Calculated properties

Compound; Symmetry; Case; Functional; Remark; Result; measured
rhombohedral MgY2HfO6; R-3; -; PBEsol; -; static permittivity 18.3; -
monoclinic InGaSSe2; Cc; (010)-plane biaxial strain: -1%; r²SCAN; -; "lowest optical phonon at the zone centre (negative if imaginary) 50.21 cm⁻¹; mean electronic relative permittivity 6.373; long-wavelength refractive index (mean over directions) 2.525"; -
BeHg2Zn2Te5; R3m; -; r2SCAN+D3(BJ); -; mean electron mass 0.08 m_e; -
BaZnAl3; I-4m2; -; r²SCAN; -; "lattice constant a 4.522 Å; lattice constant c 11.31 Å; density 4.072 g/cm³; mean distance to the nearest neighbour 2.849 Å"; -
MgAsPN4; Cc; -; LDA; -; calculated smallest direct gap 2.810 eV; -
luzonite-type InGa3P4; P-43m; -; r²SCAN; -; "lowest optical phonon at the zone centre (negative if imaginary) 91.95 cm⁻¹; mean lattice thermal conductivity at 300 K 61.54 W/(m K); mean lattice thermal conductivity at 300 K with a single isotope of each element 64.47 W/(m K)"; -
rhombohedral GaBiTe2; R-3m; -; PET-OMat-S (machine-learned potential); -; energy of formation -0.21 eV/atom; -
orthorhombic CoB; Pnma; -; PBEsol; -; volume 7.5 Å³/atom; volume 7.86 Å³/atom (diffraction)
rhombohedral Cd3ZnSTe3; R3m; -; PET-OMAD-S (machine-learned potential); -; "elastic constant C44 13.96 GPa; Poisson's ratio (Hill average) 0.337; longitudinal speed of sound in a polycrystal 3.461 km/s; transverse speed of sound in a polycrystal 1.714 km/s; elastic Debye temperature 184.1 K"; -
monoclinic SnZr2Se3Te3; Cm; -; BEEF-vdW; -; density of states within about 0.2 eV of the Fermi level 0.270 states/eV per atom; -
CaO; P63/mmc; -; PBEsol; -; static permittivity 14.0; CaO (Fm-3m): static permittivity 12.01 (273 K, at 1 kHz and 10 kHz, capacitance)
tetragonal WRu2Ir; P4/mmm; -; BEEF-vdW; -; "resistivity times mean free path, ρλ (in the basal plane) 7.513 10⁻¹⁶ Ω m²; resistivity times mean free path, ρλ (along c) 7.918 10⁻¹⁶ Ω m²"; -
triclinic ZnPbSn2P3Sb; P1; (100)-plane biaxial strain: +1%; LDA; without LO-TO splitting; top optical phonon 335 cm-1; -
monoclinic Na2SrI4; C2/m; -; MS1; -; mean electron mass 0.66 m_e; -
tetragonal TiPd7; I4/mmm; (100)-plane biaxial strain: +1.2%; r²SCAN; -; volume 15.0 Å³/atom; -
CdHgSTe; R3m; -; Stillinger-Weber (force field); -; "elastic constant C44 19.67 GPa; Poisson's ratio (Hill average) 0.317; longitudinal speed of sound in a polycrystal 3.364 km/s; transverse speed of sound in a polycrystal 1.742 km/s; elastic Debye temperature 188.9 K"; -
orthorhombic LaAgOS; Cmme; -; WC; -; calculated smallest direct gap 1.802 eV; -
monoclinic Cd2AgInS4; Cm; -; PET-OMAD-S (machine-learned potential); -; energy of formation -0.51 eV/atom; -
tetragonal CuNi4AlP; P4/mmm; keeping the PdNi4AlP lattice; rVV10; -; density of states within about 0.2 eV of the Fermi level 0.470 states/eV per atom; -
Zn7S3Te4; Imm2; -; PBEsol; -; lowest optical phonon at the zone centre (negative if imaginary) 36.60 cm⁻¹; -
CsKLi2Te2; P4mm; -; PBEsol; -; "mean electronic relative permittivity 4.680; long-wavelength refractive index (mean over directions) 2.163; birefringence (extraordinary less ordinary index) -0.091"; -
triclinic RbPbSbBr5Cl; P1; -; HSE06; doubtful: the cells may differ in a second way, such as a distortion that only some of them made, so their differences needn't come from the stated change; calculated band gap 3.57 eV; -
monoclinic CaOBr; C2/m; -; RPA@r2SCAN; -; energy of formation -2.28 eV/atom; -
orthorhombic HfVW2; Cmmm; keeping the NbVW2 lattice; HSEsol; -; "density of states within about 0.2 eV of the Fermi level 0.733 states/eV per atom; mean Fermi velocity 4.825 10⁵ m/s"; -